When Sn<sub>2</sub>Si<sub>3</sub>C<sub>4</sub>Ge (P3m1, trigonal) is calculated with PBE, the mean density of states in a window of roughly ±0.2 eV centred on E<sub>F</sub> is 0.160 states/eV per atom.
When Ti<sub>2</sub>NbVSi<sub>4</sub> (Pmmm, orthorhombic) (+1.5% biaxial strain parallel to (001)) is calculated with r2SCAN, the mean density of states in a window of roughly ±0.2 eV centred on E<sub>F</sub> is 0.534 states/eV per atom.
We ran PBEsol on IrCu<sub>2</sub>Al<sub>3</sub> (Fmm2, orthorhombic) (at the lattice parameters of CoCu<sub>2</sub>Al<sub>3</sub>) and found that its mean density of states in a window of roughly ±0.2 eV centred on E<sub>F</sub> is 0.345 states/eV per atom.
When Sb2AlAs3 (P3m1) (on the lattice of In2AlAs3) is calculated with PBE, the mean density of states in a window of roughly ±0.2 eV centred on E<sub>F</sub> is 0.440 states/eV per atom.
We ran r2SCAN on LaCrGe<sub>3</sub> (P6<sub>3</sub>/mmc, hexagonal) (ferromagnetic) and found that its mean density of states in a window of roughly ±0.2 eV centred on E<sub>F</sub> is 0.405 states/eV per atom, its DOS spin polarization near E<sub>F</sub> is 35.91 % and its highest spin magnetic moment among all atomic sites is 2.389 μ_B. Measurements on LaCrGe3 (hexagonal BaNiO3-type, P63/mmc) find an ordered moment of 1.25 μB (for Cr).
When InBNSb (R3m, rhombohedral) (uniaxial [11-20] strain of +0.75%) is calculated with PBE+D4, the mean density of states in a window of roughly ±0.2 eV centred on E<sub>F</sub> is 0.125 states/eV per atom.
We ran vdW-DF-cx on RuNiAl<sub>4</sub> (R-3m, rhombohedral) and found that its mean density of states in a window of roughly ±0.2 eV centred on E<sub>F</sub> is 0.548 states/eV per atom.
When rutile NbO<sub>2</sub> (P4<sub>2</sub>/mnm, tetragonal) is calculated with RPBE, the mean density of states in a window of roughly ±0.2 eV centred on E<sub>F</sub> is 0.523 states/eV per atom.
When Nb<sub>2</sub>CSi (Pmmn, orthorhombic) (pressurized to 4 GPa) is calculated with PBE, the mean density of states in a window of roughly ±0.2 eV centred on E<sub>F</sub> is 0.581 states/eV per atom.
We ran optB88-vdW on CrSeTe (P3m1) (+1.5% shear strain between [0001] and [11-20]) and found that its mean density of states in a window of roughly ±0.2 eV centred on E<sub>F</sub> is 0.531 states/eV per atom, its mean Fermi velocity ⟨v<sub>F</sub>⟩ is 4.353 10⁵ m/s, its DOS spin polarization near E<sub>F</sub> is 48.59 %, its highest spin magnetic moment among all atomic sites is 2.894 μ_B, its E(ε) − E(0) is 0.217 meV atom⁻¹ and its shear stress is 0.209 GPa.
We ran PBE+D3(BJ) on Al<sub>2</sub>Cu (Immm, orthorhombic) and found that its mean density of states in a window of roughly ±0.2 eV centred on E<sub>F</sub> is 0.348 states/eV per atom.
We ran PBE on TiAl3-type VPt<sub>3</sub> (at the lattice parameters of VAl<sub>3</sub>) and found that its mean density of states in a window of roughly ±0.2 eV centred on E<sub>F</sub> is 0.805 states/eV per atom, its mean Fermi velocity ⟨v<sub>F</sub>⟩ is 3.615 10⁵ m/s, its DOS spin polarization near E<sub>F</sub> is 24.10 %, its highest spin magnetic moment among all atomic sites is 0.714 μ_B, its intraband plasma frequency ω<sub>p</sub> (isotropic average) is 4.981 eV and its intraband plasma frequency ω<sub>p</sub> (E ∥ ab) is 5.262 eV. As measured, unstrained VPt3 (phase not stated) has an ordered moment of 1 μB (for V, 1.7 K, atomically ordered).
We ran r2SCAN on BaSrNb<sub>2</sub>O<sub>6</sub> (P4/mmm, tetragonal) and found that its mean density of states in a window of roughly ±0.2 eV centred on E<sub>F</sub> is 0.241 states/eV per atom.
When epsilon-Fe (+3% axial strain along [11-20] at fixed cross-section) is calculated with PBEsol (remark: doubtful), the mean density of states in a window of roughly ±0.2 eV centred on E<sub>F</sub> is 1.291 states/eV per atom and the mean Fermi velocity ⟨v<sub>F</sub>⟩ is 3.491 10⁵ m/s.
We ran GFN1-xTB (tight binding) on Si<sub>2</sub>CGe (P3m1, trigonal) (ε<sub>biax</sub> = +3% in the (0001) plane, all other strains zero) and found that its mean density of states in a window of roughly ±0.2 eV centred on E<sub>F</sub> is 0.167 states/eV per atom, its mean Fermi velocity ⟨v<sub>F</sub>⟩ is 2.612 10⁵ m/s, its E(ε) − E(0) is 19.85 meV atom⁻¹ and its average of the two in-plane principal stresses (tension taken as positive) is 5.453 GPa.
We ran LDA on InVS2Se2 (Cm) (+2.25% strain along [001], no Poisson relaxation) and found that its mean density of states in a window of roughly ±0.2 eV centred on E<sub>F</sub> is 0.328 states/eV per atom, its DOS spin polarization near E<sub>F</sub> is 55.43 % and its highest spin magnetic moment among all atomic sites is 2.023 μ_B.
When Sn<sub>2</sub>VSiGe<sub>4</sub> (Pm, monoclinic) (at the lattice parameters of Sn<sub>2</sub>PbSiGe<sub>4</sub>) is calculated with PBEsol, the mean density of states in a window of roughly ±0.2 eV centred on E<sub>F</sub> is 0.467 states/eV per atom, the DOS spin polarization near E<sub>F</sub> is 76.10 % and the highest spin magnetic moment among all atomic sites is 1.125 μ_B.
We ran r2SCAN on Mo<sub>2</sub>N (I4<sub>1</sub>/amd, tetragonal) (-1% biaxial strain parallel to (001)) and found that its mean density of states in a window of roughly ±0.2 eV centred on E<sub>F</sub> is 0.671 states/eV per atom, its E(ε) − E(0) is 3.990 meV atom⁻¹ and its average of the two in-plane principal stresses (tension taken as positive) is -5.078 GPa.
When La2RuAlO6 (R-3) (-1.5% uniaxial strain along [0001], other dimensions held) is calculated with PBEsol, the mean density of states in a window of roughly ±0.2 eV centred on E<sub>F</sub> is 0.439 states/eV per atom, the DOS spin polarization near E<sub>F</sub> is -87.72 %, the highest spin magnetic moment among all atomic sites is 0.541 μ_B, the E(ε) − E(0) is 2.350 meV atom⁻¹ and the uniaxial stress σ (positive in tension) is -4.349 GPa.
We ran MS2 on PtCu3 (Pmmm) and found that its mean density of states in a window of roughly ±0.2 eV centred on E<sub>F</sub> is 0.365 states/eV per atom and its mean Fermi velocity ⟨v<sub>F</sub>⟩ is 6.836 10⁵ m/s.
When CdSnO<sub>2</sub> (P4/nmm, tetragonal) (pressurized to 3 GPa) is calculated with r2SCAN, the mean density of states in a window of roughly ±0.2 eV centred on E<sub>F</sub> is 0.169 states/eV per atom.
We ran optB88-vdW on ZrHg<sub>3</sub> (Pm-3m, cubic) and found that its mean density of states in a window of roughly ±0.2 eV centred on E<sub>F</sub> is 0.812 states/eV per atom.
When Hg<sub>2</sub>Ca<sub>2</sub>AsSb (P4mm, tetragonal) is calculated with PBEsol, the mean density of states in a window of roughly ±0.2 eV centred on E<sub>F</sub> is 0.138 states/eV per atom.
We ran r2SCAN on Ti<sub>2</sub>Pd<sub>3</sub> (Cmcm, orthorhombic) (+3.6% [010]/[001] shear strain) and found that its mean density of states in a window of roughly ±0.2 eV centred on E<sub>F</sub> is 0.675 states/eV per atom.
When rock-salt InAs (Fm-3m, cubic) is calculated with r2SCAN, the mean density of states in a window of roughly ±0.2 eV centred on E<sub>F</sub> is 0.539 states/eV per atom and the mean Fermi velocity ⟨v<sub>F</sub>⟩ is 7.903 10⁵ m/s.
We ran LDA on L10 NiPt and found that its mean density of states in a window of roughly ±0.2 eV centred on E<sub>F</sub> is 1.382 states/eV per atom and its mean Fermi velocity ⟨v<sub>F</sub>⟩ is 3.798 10⁵ m/s.
We ran PBE on CSi<sub>7</sub> (Cm, monoclinic) (ε<sub>biax</sub> = +1.5% in the (001) plane, all other strains zero) and found that its mean density of states in a window of roughly ±0.2 eV centred on E<sub>F</sub> is 0.043 states/eV per atom.
When AuGaSSe (Cm, monoclinic) (+0.5% biaxial strain parallel to (001)) is calculated with r²SCAN+D3(BJ) (remark: doubtful), the mean density of states in a window of roughly ±0.2 eV centred on E<sub>F</sub> is 0.090 states/eV per atom.
We ran PBEsol on Fe<sub>3</sub>Pt<sub>2</sub>Ni<sub>3</sub> (P4mm, tetragonal) and found that its mean density of states in a window of roughly ±0.2 eV centred on E<sub>F</sub> is 0.886 states/eV per atom, its DOS spin polarization near E<sub>F</sub> is -43.90 % and its highest spin magnetic moment among all atomic sites is 2.844 μ_B.
We ran PW91 on TaWS<sub>4</sub> (P-6m2, hexagonal) and found that its mean density of states in a window of roughly ±0.2 eV centred on E<sub>F</sub> is 0.381 states/eV per atom.
We ran LDA+SOC on CsCl-type TaRu and found that its mean density of states in a window of roughly ±0.2 eV centred on E<sub>F</sub> is 1.436 states/eV per atom and its mean Fermi velocity ⟨v<sub>F</sub>⟩ is 3.334 10⁵ m/s.
We ran PBEsol on WMoN<sub>2</sub> (P-3m1, trigonal) (+2% biaxial strain parallel to (10-10)) and found that its mean density of states in a window of roughly ±0.2 eV centred on E<sub>F</sub> is 0.467 states/eV per atom, its mean Fermi velocity ⟨v<sub>F</sub>⟩ is 7.057 10⁵ m/s, its E(ε) − E(0) is 18.55 meV atom⁻¹ and its average of the two in-plane principal stresses (tension taken as positive) is 14.90 GPa.